Calculated properties

NaICl2 (space group R-3m) | DFT-PBE | V/N 31.7 Å^3/atom
hexagonal silicon carbide (space group P63/mmc) | DFT-PBEsol | N(E) within ~0.2 eV of EF 0.106 states/eV per atom | ΔE (vs. R3m phase) -39.15 meV/atom
Cd5S4Se (space group Imm2) | DFT (LDA) | theoretical electronic band gap 0.58 eV
orthorhombic TiTaGe2Si2 (space group F222) | DFT-r2SCAN | V/N 15.1 Å^3/atom
SnSi5C4Ge2 (space group P3m1) | PET-OMat-S (machine-learned potential) | B0 120 GPa
rhombohedral Y2ScGaO6 (space group R3) | DFT-PBEsol | electron effective mass 0.50 m_0
chalcopyrite AGSe | DFT-r2SCAN | elastic constant C33 66.78 GPa | elastic constant C44 20.56 GPa | isotropic Poisson ratio (VRH) 0.364 | vL (polycrystal) 3.794 km s⁻¹ | polycrystalline shear wave velocity 1.754 km s⁻¹ | θD from elastic constants 201.5 K; vs measured: C33 70.7 GPa (inelastic neutron scattering), C44 21.2 GPa (inelastic neutron scattering), Debye temperature 156 K (chalcopyrite)
rhombohedral Pb5C4Ge (space group R3m) | rev-vdW-DF2 | N(E) within ~0.2 eV of EF 0.197 states/eV per atom
NaYC2O6 (space group C2) | DFT-PBE (remark: doubtful) | electron effective mass 2.07 m_0
tetragonal Ca4ZnO5 (space group I4/m) | revPBE (remark: doubtful) | reciprocal of the direction-averaged inverse hole effective mass 1.038 m_0
monoclinic TaWSe4 (space group C2/m) | PBE+D3(BJ) | V/N 20.5 Å^3/atom
orthorhombic Ge2N2O (space group Cmc21), -1% (100) biaxial strain | DFT-PBE | reciprocal of the direction-averaged inverse hole effective mass 1.737 m_0 | strain-induced change in total energy 1.870 meV/atom | direction-averaged in-plane stress σip (positive for tension) -1.876 GPa
hexagonal LiAu2CuSe2 (space group P-6m2) | PET-OMAD-S (machine-learned potential) | V/N 16.4 Å^3/atom
tetragonal La2Ag2Mn3O10 (space group I4/mmm) | PBE+U | largest on-site spin moment 3.350 μ_B
trigonal SnSi2Ge3 (space group P3m1), -1% strain applied along the [0001] axis | DFT (LDA) | V/N 22.8 Å^3/atom
trigonal Cd2BeS2Se (space group P3m1) | PET-OMAD-S (machine-learned potential) (remark: without LO-TO splitting) | highest Γ-point phonon frequency 589 1/cm
tetragonal YSc2N3 (space group I4/mmm) | BLYP | B0 168 GPa
orthorhombic ordered W0.25Mo0.75Te2 (space group Pmm2) | DFT (LDA) | min. optical phonon freq. at Γ (imag. as negative) 29.94 1/cm
beta-brass (CuZn) (space group Pm-3m), -3.6% biaxial strain in the (110) plane | revTPSS | N(E) within ~0.2 eV of EF 0.238 states/eV per atom | mean Fermi speed 13.21 10⁵ m/s
chalcopyrite silver aluminum telluride, +1.6% (001) biaxial strain | HSE06@PBE | theoretical lowest direct band-gap energy E_dir 1.798 eV; vs measured: unstrained AgAlTe2 (I-42d): band gap 2.27 eV
Y2Ga3AlN6 (space group P3m1) | RPBE | theoretical electronic band gap 1.15 eV
tetragonal Pb2TiSnO6 (space group P4/mmm) | DFT-r2SCAN | electron effective mass 0.30 m_0
orthorhombic magnesium orthosilicate (space group Pbam), under an applied pressure of 7.5 GPa | PBE+D3(BJ) (remark: doubtful: it includes the strain energy of another functional's geometry) | enthalpy relative to the Pnma phase 72.86 meV/atom
rock-salt scandium nitride (space group Fm-3m) | SCAN | V/N 11.3 Å^3/atom; vs measured: volume 10.94 Å³/atom (diffraction)